Ca4SbPO (I4mm, tetragonal) / HSE06 / calculated smallest valence-to-conduction band separation at the same k-point 2.03 eV
NiMnO5As (C2/c, monoclinic) / r²SCAN / largest atomic magnetic moment 3.33 μB / μ_0M_s 0.25 T / energy gain of the FM state over the most stable alternative spin configuration -18 meV per magnetic atom
H7O17K3S4 (P1, triclinic) / G0W0@r2SCAN, before the exciton / one-shot GW bandgap before subtracting the exciton binding energy 9.77 eV
TaAlSr2O6 (R-3, rhombohedral) / PBE / mass density 6.57 g/cm³ / energy relative to the most stable decomposition products -26 meV atom⁻¹ / E_coh 6.41 eV atom⁻¹
MnYRbF6 (F-43m, cubic) / r2SCAN+U / mass density 3.60 g/cm³ / energy relative to the most stable decomposition products 81 meV atom⁻¹
MoTiLaCaO6 (Pc, monoclinic) / r²SCAN / mass density 5.71 g/cm³ / energy relative to the most stable decomposition products 32 meV atom⁻¹ / E_coh 6.47 eV atom⁻¹
BeCO3 (Ama2, orthorhombic) / HSE06 / magnetic moment 0.00 μB/atom
Tl2PtCaSr4 (Fmmm, orthorhombic) / r²SCAN / largest atomic magnetic moment 0.09 μB / μ_0M_s 0.01 T / abs(P(E_F)) 49 % / energy gain of the FM state over the most stable alternative spin configuration 11 meV per magnetic atom
NbBa2TlO6 (Fm-3m, cubic), start: r²SCAN / G0W0@r2SCAN / smallest vertical quasi-particle gap at the G₀W₀ level with an r²SCAN reference 4.16 eV / direct QP gap minus fundamental QP gap (G_0W_0 from r2SCAN) 0.22 eV
marcasite LiO2 (Pnnm) / r2SCAN+rVV10 / atomic volume 8.8 Å³ per atom [lab value: volume = 9.61 Å³/atom (diffraction)]
FeMn2 (P-3m1, trigonal) / r²SCAN / largest atomic magnetic moment 3.56 μB / μ_0M_s 0.25 T / abs(P(E_F)) 21 % / energy gain of the FM state over the most stable alternative spin configuration -167 meV per magnetic atom
FePO4 (C222, orthorhombic) / PBEsol+U (remark: without LO-TO splitting) / highest optical phonon frequency at Γ 1154 cm^-1
BaAg2SiS4 (I222) / HSE06 / calculated smallest valence-to-conduction band separation at the same k-point 2.25 eV [lab value: BaAg2SiS4 (I-42m): smallest direct gap = 2.7 eV (powder, diffuse reflectance)]
Np2Se4S (P4_2/nmc, tetragonal) / r²SCAN / E_form -1.48 eV atom⁻¹
Be4NbY2S (P-6m2, hexagonal) / r²SCAN / magnetic moment 0.00 μB/atom
MgRh2In (Fm-3m) / r²SCAN / E_form -0.60 eV atom⁻¹